Compound & Symmetry & Case & Theory & Remark & Result & experiment \\
\hline
Cd2Hg3Te5 & I-4m2 & - & PET-OMat-S (machine-learned potential) & - & ΔEf -0.28 eV/atom & - \\
SrMgCdSi2 & P42/mmc & - & PET-OMat-S (machine-learned potential) & - & bulk elastic modulus 52 GPa & - \\
Ge3Y5 & P63/mcm, hexagonal & - & AM05 & - & density of electronic states g(E) within roughly 0.4 eV on either side of the Fermi level 0.649 states/eV per atom & - \\
Ag3AuC4N4S4 & P1 & - & GGA-PBEsol & - & lattice parameter along the a axis 5.966 Å; cell parameter along the b axis 6.048 Å; c-axis length 7.965 Å; density ρ 4.394 g/cc; mean NN distance 1.510 Å & - \\
La2O2Ta2TiZn & P-4m2, tetragonal & - & r²SCAN & - & ΔEf -0.73 eV/atom & - \\
F & Fmmm & at 4 GPa & r²SCAN+D3(BJ) & - & electron effective mass 1.16 m_0 & - \\
Au4In3La & P4/mmm, tetragonal & - & HSE & without LO-TO splitting & highest phonon wavenumber at q = 0 (without LO–TO splitting) 180 cm^-1 & - \\
YAl2GaN4 & Cmmm & - & HSE & - & computed smallest valence-to-conduction band gap at the same k-point 3.494 eV; hole conductivity effective mass (directional harmonic mean) 0.582 m_0 & - \\
monoclinic gallium sesquisulfide & - & +2.25% shear, axes [001] and [010] & HSE & - & computed bandgap 2.98 eV & unstrained Ga2S3 (Cc): band gap 3.2 eV \\
CuF8Sr2 & C2/m, monoclinic & constrained to the Ca2CuF8 lattice & GGA-PBEsol & - & largest local spin magnetic moment μ_spin 0.529 μB & - \\
Pb4Se3SnTe2 & I4mm, tetragonal & ε_biax = +1% in the (001) plane & PET-OMAD-S (machine-learned potential) & - & volume per atom 30.7 Å³/atom & - \\
FeMoV6 & P4/mmm, tetragonal & ε_biax = +2.4% in the (001) plane & r²SCAN & - & lattice strain Δd/d0 of the (001) planes -2.004 % & - \\
Ge2Ni3RuSi2 & Amm2, orthorhombic & - & r²SCAN & - & maximum distance from Ge to its first-shell neighbors 2.784 Å & - \\
GeNb2Se2 & R-3m, rhombohedral & -3.6% strain along the [1-100] axis, no transverse cell relaxation & r²SCAN+D3(BJ) & - & mean NN distance 2.561 Å; minimum distance from Se to its nearest neighbors 2.615 Å; maximum distance from Se to its first-shell neighbors 2.625 Å & - \\
ScP & Pm-3m & - & rSCAN & - & density of electronic states g(E) within roughly 0.2 eV on either side of the Fermi level 0.486 states/eV per atom & - \\
Bi3PS3Te3 & Pm, monoclinic & - & rev-vdW-DF2 & - & ΔEf -0.19 eV/atom & - \\
NdAlSi2 & P-3m1 & +0.8% biaxial strain in the (0001) plane & HSE & - & density of electronic states g(E) within roughly 0.2 eV on either side of the Fermi level 0.281 states/eV per atom; spin polarization near the Fermi level 3.79 %; largest local spin magnetic moment μ_spin 3.050 μB; strain energy per atom 1.269 meV atom⁻¹; mean biaxial stress (tension positive) 1.256 GPa & - \\
ZrNI (zirconium nitride iodide) & - & isolated sheet, constrained to the UNI lattice & PBEsol+SOC & - & CBM depth below vacuum 4.43 eV & - \\
Ba3Cd2P4 & C2/m, monoclinic & - & GGA-PBEsol & - & volume per atom 25.1 Å³/atom & - \\
Co3FeSc2 & R-3m, rhombohedral & - & SevenNet-l3i5 (machine-learned potential) & - & ΔEf -0.38 eV/atom & - \\
HKNaP & P3m1, trigonal & - & PET-OMat-S (machine-learned potential) & - & stiffness matrix element C44 4.08 GPa; Hill-averaged Poisson ratio 0.293; longitudinal sound velocity vl (polycrystalline) 3.974 km/s; polycrystalline shear wave velocity 2.151 km/s; elastic-constant Debye temperature TD 248.7 K & - \\
MoP2 (molybdenum diphosphide) & Cmc21, orthorhombic & at a pressure of 12 GPa & DFT-LDA & - & computed bandgap 0.00 eV & MoP2 (orthorhombic Cmc21) at ambient pressure: band gap 0 eV (metallic, no gap) \\
GeHgSr2 & Fm-3m, cubic & - & revTPSS & - & onset energy of strong light absorption (abs. coeff. 10/μm) 0.301 eV; spectral reflectance at 589 nm 63.12 %; RI at 589 nm 2.366; RI at 193 nm 0.654 & - \\
AlGaO8Sb2 & Cm, monoclinic & - & r²SCAN & - & average first-shell bond length around the Sb site 1.967 Å & - \\
AgCu3Au3In & P-6m2 & at 6 GPa & r²SCAN & - & relative volume change -4.001 % & - \\
Fe3Co2 & I4/mmm & - & GGA-PBEsol & - & ΔEf 0.01 eV/atom & - \\
Ni2P2U & P4/nmm, tetragonal & - & MACE-MPA-0 (machine-learned potential) & - & stiffness matrix element C44 78.86 GPa; Hill-averaged Poisson ratio 0.330; longitudinal sound velocity vl (polycrystalline) 4.791 km/s; polycrystalline shear wave velocity 2.412 km/s; elastic-constant Debye temperature TD 331.7 K & - \\
NbNi3 & R-3m & - & LAK & doubtful: it includes the strain energy of another functional's geometry & ΔEf -0.09 eV/atom & NbNi3 (δ): formation enthalpy -130 kJ/mol \\
C14H20MnN2S10 & P-1, triclinic & - & r²SCAN+D3(BJ) & - & magnetic moment 0.11 Bohr magnetons per atom & - \\
C4H2N2Se4 & P21/c & at 4.5 GPa & rVV10 & - & density ρ 4.069 g/cc; mean NN distance 1.425 Å; average first-shell bond length around the Se site 1.869 Å & - \\
Fe5Mn2Pd3 & P2/m, monoclinic & - & GGA-PBEsol & doubtful & volume per atom 12.2 Å³/atom & - \\
Ge2MoZr2 & P4/mbm, tetragonal & ε_biax = +3% in the (100) plane & WC & doubtful: the k-mesh, or the interpolation on it, may be too coarse & density of electronic states g(E) within roughly 0.2 eV on either side of the Fermi level 0.348 states/eV per atom & - \\